Computed values

Task: estimate the SCAN+rVV10 result for bismuth on the selenium site (site 1 of 4) in 6R-tantalum(IV) selenide (R3m) (1 out of 16) (remark: doubtful: the cells may differ in a second way, such as a distortion that only some of them made, so their differences needn't come from the stated change).
Answer: density of states within about 0.4 eV of the Fermi energy 0.517 states/eV per atom

Q: What does hybrid DFT (HSE06) give for Se substituting for O in Rb2HgO2 (I4/mmm) (1 in 18)?
A: The calculated widest band gap in the vicinity of the Fermi level is 3.514 eV and the calculated HOMO-LUMO energy gap ΔEHL is 3.514 eV.

Q: What does r2SCAN+SOC give for a (100) slab of Hf2 Sc1 Si2 (P4/mbm) (slab thickness = 7.0 Å) (remark: doubtful: it includes the strain energy of another functional's geometry)?
A: The surface formation energy is 2.15 J m-2.

Task: estimate the HISS result for a (11-20) slab of Cu2 Ni3 Ru1 (P3m1) (slab thickness = 5.1 Å) (remark: doubtful).
Answer: work function φ 4.17 eV

Task: estimate the DFT (r2SCAN) result for a (11-20) slab of B1 Zr2 (R3m) (slab thickness = 6.3 Å) (remark: doubtful: the cells may differ in a second way, such as a distortion that only some of them made, so their differences needn't come from the stated change).
Answer: surface formation energy 2.10 J m-2

Q: What does DFT (r2SCAN) give for carbon on the nitrogen site (next to 1 In, 3 Sc and 2 Y) in In1 N6 Sc4 Y1 (Pm) (1 out of 12) (remark: doubtful: the moment doesn't fit the electron count, so bands are partly filled on this k-mesh)?
A: The total magnetization of the cell is 0.650 μ_B and the largest atomic spin magnetic moment is 0.273 μ_B.

Task: estimate the DFT (PBEsol) result for rhodium on the chromium site (3-fold site) in C6 Cr23 (Fm-3m) (1 out of 23).
Answer: density of states within about 0.4 eV of the Fermi energy 0.881 states/eV per atom

Task: estimate the MACE-MPA-0 (machine-learned potential) result for Hf1 Si1 Ta1 (I4/mmm).
Answer: elastic tensor component C44 97.81 GPa and Voigt-Reuss-Hill Poisson ratio ν_VRH 0.335

Experimentally, CsPbBr3 (orthorhombic perovskite, Pnma) has an ionisation energy of 5.61 eV (film, UPS).
Q: What does hybrid DFT (HSE06) give for a (100) slab of CsPbBr3 (caesium lead bromide) (Cmcm) (slab thickness = 8.9 Å)?
A: The valence band maximum below the vacuum level is 6.06 eV.

Task: estimate the DFT (r2SCAN) result for iodine on the bromine site in Br2 Cl4 Cs2 Sn1 (I4/mmm) (1 out of 8).
Answer: calculated HOMO-LUMO energy gap ΔEHL 2.260 eV

Q: What does vdW-DF-C09 give for a neutral missing zinc atom in Cu3 Ta1 Zn2 (P4/mmm) (supercell size: 24 atoms, reference: pure elements) (remark: doubtful: it includes the strain energy of another functional's geometry)?
A: The formation energy is 2.07 eV.

Q: What does r2SCAN+SOC give for a neutral missing niobium atom (site 1 of 2) in Al1 Ir1 Mo4 Nb2 (Pm) (32-site supercell)?
A: The density of states within about 0.4 eV of the Fermi energy is 0.864 states/eV per atom.